First-principles data

Task: estimate the DFT-r2SCAN result for monoclinic Ge<sub>2</sub>Sb<sub>2</sub>S<sub>5</sub> (Cm).
Answer: mean atomic volume 24.8 Å^3/atom

Task: estimate the MACE-MPA-0 (machine-learned potential) result for tetragonal ordered Hf<sub>0.25</sub>Zr<sub>0.25</sub>Ti<sub>0.5</sub>O<sub>2</sub> (P422) (-1.5% uniaxial strain along [110]).
Answer: mean atomic volume 10.7 Å^3/atom

Q: What does revPBE give for cubic CuAl (Fd-3m)?
A: The mean atomic volume is 14.3 Å^3/atom.
Experiment gives CuAl (C2/m) a volume of 14.03 Å³/atom (diffraction).

Q: What does PBE+D3(BJ) give for trigonal Ga<sub>2</sub>AlB<sub>3</sub>P<sub>6</sub> (P3m1)?
A: The mean atomic volume is 16.2 Å^3/atom.

Q: What does r²SCAN+D3(BJ)-ATM give for ZrSi3O8 (Cmmm)?
A: The mean atomic volume is 9.0 Å^3/atom.

Q: What does DFT (LDA) give for B1 vanadium carbide?
A: The mean atomic volume is 8.6 Å^3/atom.
Experimentally, it has a volume of 9.14 Å³/atom (diffraction).

Q: What does DFT (LDA) give for orthorhombic LiScZr<sub>2</sub> (Pmm2) (at 6 GPa)?
A: The mean atomic volume is 19.0 Å^3/atom.

Task: estimate the DFT-r2SCAN result for trigonal TaWN<sub>2</sub> (P3m1) (-1% uniaxial strain along [0001]).
Answer: mean atomic volume 12.5 Å^3/atom

Q: What does PET-OMAD-S (machine-learned potential) give for monoclinic ordered Ga<sub>0.5</sub>Al<sub>0.5</sub>Sb (Cm) (+0.8% uniaxial strain along [001])?
A: The mean atomic volume is 28.9 Å^3/atom.

Q: What does PET-MAD-S 1.6 (machine-learned potential) give for cubic Y<sub>3</sub>ScCu<sub>4</sub> (Im-3m)?
A: The mean atomic volume is 19.9 Å^3/atom.

Q: What does MACE-MPA-0 (machine-learned potential) give for YScO3 (I4/mcm)?
A: The mean atomic volume is 12.7 Å^3/atom.

Q: What does DFT (LDA) give for W2MoSi4Ge2 (C2) (-2.4% biaxial strain in the (001) plane)?
A: The mean atomic volume is 13.3 Å^3/atom.

Q: What does DFT-PBE give for hexagonal Mo<sub>4</sub>Mn<sub>9</sub>As (P6<sub>3</sub>/mmc)?
A: The mean atomic volume is 14.6 Å^3/atom.

Q: What does PET-OMat-S (machine-learned potential) give for rhombohedral BaMo<sub>6</sub>S<sub>8</sub> (R-3) (-0.8% biaxial strain in the (0001) plane)?
A: The mean atomic volume is 19.9 Å^3/atom.
Measurements on unstrained BaMo6S8 (R-3) find a volume of 19.54 Å³/atom (177 K, diffraction).

Task: estimate the DFT-r2SCAN result for B2 cobalt aluminide (Pm-3m) (+1% biaxial strain in the (001) plane).
Answer: mean atomic volume 11.4 Å^3/atom

Q: What does DFT-r2SCAN give for rhombohedral AlSb (aluminum antimonide) (R-3m)?
A: The mean atomic volume is 22.6 Å^3/atom.
Experimentally, AlSb (F-43m) has a volume of 28.86 Å³/atom (diffraction).

Task: estimate the PET-OMAD-S (machine-learned potential) result for rhombohedral Ni<sub>3</sub>Pd<sub>3</sub>In<sub>2</sub> (R3m) (at 3 GPa).
Answer: mean atomic volume 14.0 Å^3/atom

Task: estimate the MACE-MPA-0 (machine-learned potential) result for orthorhombic YIn<sub>2</sub>N<sub>3</sub> (Immm).
Answer: mean atomic volume 13.6 Å^3/atom

Q: What does DFT (LDA) give for tetragonal Pb<sub>2</sub>ZrSnO<sub>6</sub> (P4/mmm) (at 4 GPa)?
A: The mean atomic volume is 13.3 Å^3/atom.

Task: estimate the PET-OMat-S (machine-learned potential) result for trigonal RhCo<sub>4</sub>Ni (P3m1).
Answer: mean atomic volume 11.6 Å^3/atom

Q: What does DFT-r2SCAN give for Ti3MoCN (Imm2) (-3% uniaxial strain along [010])?
A: The mean atomic volume is 12.6 Å^3/atom.

Q: What does DFT (LDA) give for hexagonal diamond silicon (+1% biaxial strain in the (10-10) plane)?
A: The mean atomic volume is 19.9 Å^3/atom.
In experiments on unstrained Si (Fd-3m), the volume is 20.02 Å³/atom (298 K, diffraction).

Q: What does DFT-PBE give for cubic CuS (copper(II) sulfide) (F-43m)?
A: The mean atomic volume is 17.9 Å^3/atom.
Measurements on CuS (P63/mmc) find a volume of 16.82 Å³/atom (55 K, diffraction).

Task: estimate the PET-OMat-S (machine-learned potential) result for rock-salt scandium arsenide (+2% biaxial strain in the (001) plane).
Answer: mean atomic volume 21.4 Å^3/atom
Experiment gives unstrained ScAs (Fm-3m) a volume of 20.39 Å³/atom (diffraction).

Task: estimate the DFT-PBE result for monoclinic ordered CsNiCl<sub>1.5</sub>I<sub>1.5</sub> (Cm) (-1% uniaxial strain along [001]).
Answer: mean atomic volume 34.9 Å^3/atom

Task: estimate the DFT-r2SCAN result for cubic ordered Ge<sub>0.125</sub>Si<sub>0.875</sub> (P-43m) (-3.6% biaxial strain in the (001) plane).
Answer: mean atomic volume 19.5 Å^3/atom

Task: estimate the PET-OMat-S+D3(BJ) (machine-learned potential) result for Ca3GeS (Imma) (-1.5% uniaxial strain along [010]).
Answer: mean atomic volume 27.3 Å^3/atom

Q: What does PBE+D3(BJ) give for orthorhombic ordered Al<sub>1.5</sub>Ga<sub>1.5</sub>N<sub>2</sub>As (Amm2)?
A: The mean atomic volume is 14.8 Å^3/atom.

Q: What does rev-vdW-DF2 give for monoclinic Zr<sub>2</sub>TiMoS<sub>8</sub> (P2/m) (-2% uniaxial strain along [100])?
A: The mean atomic volume is 19.7 Å^3/atom.

Q: What does PET-OMat-S (machine-learned potential) give for B20 RuGe?
A: The mean atomic volume is 14.6 Å^3/atom.

Task: estimate the PBE+D3(BJ) result for tetragonal AgInO<sub>2</sub> (silver indium oxide) (P4/mmm).
Answer: mean atomic volume 14.6 Å^3/atom
When AgInO2 (R-3m) is measured, the volume is 14.63 Å³/atom (diffraction).

Q: What does DFT-PBE give for tetragonal ordered Hf<sub>0.25</sub>Ti<sub>0.75</sub>N (P4/mmm) (+1.5% biaxial strain in the (100) plane)?
A: The mean atomic volume is 10.4 Å^3/atom.